{"formula": "LiScFe2O4", "sg": "#123", "case": "at 2 GPa", "xc": "SevenNet-l3i5 (machine-learned potential)", "volume [Å³ per atom]": 11.1}
{"formula": "potassium manganese fluoride", "sg": "#123", "case": "constrained to the KFeF3 lattice", "xc": "rSCAN", "largest spin moment on one atom [μB]": 4.580, "experimental value": "KMnF3 (Pnma): ordered moment 4.8 μB (for Mn, give or take 0.2, at 10 K, by neutron diffraction, on a powder)"}
{"formula": "CaSnS2", "sg": "Cmmm", "xc": "PET-OMat-S (machine-learned potential)", "shear modulus (Hill average) [GPa]": 30.54, "Young's modulus (Hill average) [GPa]": 77.24, "highest zone-centre vibration of the computed cell [cm⁻¹]": 232.8, "Poisson's ratio (Hill average)": 0.265, "longitudinal speed of sound in a polycrystal [km/s]": 5.007, "transverse speed of sound in a polycrystal [km/s]": 2.833}
{"formula": "LuInGa2O6", "sg": "#164", "case": "constrained to the ScInGa2O6 lattice", "xc": "MACE-MPA-0 (machine-learned potential)", "shear modulus (Hill average) [GPa]": 76.62, "Young's modulus (Hill average) [GPa]": 202.5, "elastic constant C11 [GPa]": 274.4, "elastic constant C12 [GPa]": 153.4, "elastic constant C13 [GPa]": 142.4, "elastic constant C33 [GPa]": 277.1}
{"formula": "ScYAl2O6", "sg": "P4/mmm", "xc": "DFT-PBE", "volume [Å³ per atom]": 9.9}
{"formula": "titanium", "sg": "#191", "xc": "GFN1-xTB (tight binding)", "volume [Å³ per atom]": 18.3, "experimental value": "Ti (P63/mmc): volume 17.64 Å³/atom (diffraction)"}
{"formula": "potassium niobate", "sg": "#38", "case": "applied [100]–[010] shear of +2.25%", "xc": "DFT-PBEsol", "remark": "without LO-TO splitting", "highest zone-center phonon frequency [cm⁻¹]": 576, "experimental value": "unstrained KNbO3 (orthorhombic perovskite, Amm2): highest zone-centre phonon 601 cm⁻¹ (ceramic, Raman)"}
{"formula": "L12 Fe3Ga", "sg": "Pm-3m", "case": "+1.5% biaxial strain in the (001) plane, other dimensions held", "xc": "MACE-MPA-0 (machine-learned potential)", "energy relative to the unstrained cell [meV/atom]": 4.695, "mean in-plane stress, positive in tension [GPa]": 3.933}
{"formula": "AgCuMn2Sb2", "sg": "P-4m2", "xc": "DFT (LDA)", "net magnetic moment [μB per atom]": 0.00}
{"formula": "L10 NiFe", "sg": "P4/mmm", "xc": "DFT-PBE", "lattice constant a [Å]": 2.516, "lattice constant c [Å]": 3.573, "density [g/cm³]": 8.410, "mean distance to the nearest neighbour [Å]": 2.516, "shortest distance from Fe to its first shell of neighbours [Å]": 2.516, "longest distance from Fe to its first shell of neighbours [Å]": 2.521, "experimental value": "a = 2.533, c = 3.582 Å (diffraction); NiFe (tetrataenite, P4/mmm): density 8.275 g/cm³ (calculated from cell)"}
{"formula": "InGaAlSb3", "sg": "#156", "xc": "PBE+D3", "volume [Å³ per atom]": 31.8}
{"formula": "NiMoO3F2", "sg": "#63", "xc": "PBE+U", "volume [Å³ per atom]": 12.9}
{"formula": "VMoB4", "sg": "Pmmm", "xc": "MACE-MPA-0 (machine-learned potential)", "remark": "without LO-TO splitting", "highest zone-center phonon frequency [cm⁻¹]": 906}
{"formula": "thortveitite-type Mg2As2O7", "sg": "C2/m", "xc": "GW (G₀W₀@PBEsol)", "calculated band gap [eV]": 5.85}
{"formula": "MnFeNi6", "sg": "#123", "case": "+2.4% (110) biaxial strain, out-of-plane dimension fixed", "xc": "DFT-PBE", "density of states within about 0.2 eV of the Fermi level [states/eV per atom]": 0.724, "spin polarisation near the Fermi level [%]": -44.83, "largest spin moment on one atom [μB]": 3.379, "energy relative to the unstrained cell [meV/atom]": 16.07, "mean in-plane stress, positive in tension [GPa]": 9.608}
{"formula": "MoSn2", "sg": "#180", "case": "biaxially strained by -0.8% in the (0001) plane", "xc": "DFT-PBEsol", "calculated smallest direct gap [eV]": 0.384}
{"formula": "hexagonal cadmium selenide", "xc": "DFT-HSE06", "calculated smallest direct gap [eV]": 1.228, "experimental value": "band gap 1.8 eV (295 K)"}
{"formula": "LiCo2GaO4", "sg": "#12", "case": "biaxially strained by +1% in the (001) plane", "xc": "DFT-r2SCAN", "volume [Å³ per atom]": 9.9}
{"formula": "MgZn4O5", "sg": "#186", "xc": "rigid-ion Morse (force field)", "lowest optical phonon at the zone centre (negative if imaginary) [cm⁻¹]": 33.93}
{"formula": "CsKHCl", "sg": "#99", "case": "ε_[001] = +2.4%, uniaxial", "xc": "DFT-PBEsol", "remark": "without LO-TO splitting", "highest zone-center phonon frequency [cm⁻¹]": 554}
{"formula": "Ni2Ga", "sg": "#194", "xc": "PW91", "remark": "doubtful: it includes the strain energy of another functional's geometry", "formation energy [eV per atom]": -0.28}
{"formula": "ZnMn5Ir2", "sg": "#38", "xc": "LAK", "density of states within about 0.2 eV of the Fermi level [states/eV per atom]": 0.721, "spin polarisation near the Fermi level [%]": 1.69, "largest spin moment on one atom [μB]": 3.688}
{"formula": "TiWMoC2", "sg": "R3m", "xc": "PET-OMat-S (machine-learned potential)", "remark": "without LO-TO splitting", "highest zone-center phonon frequency [cm⁻¹]": 635}
{"formula": "Cs2AgCuO2", "sg": "#12", "xc": "DFT-PBE", "formation energy [eV per atom]": -0.95}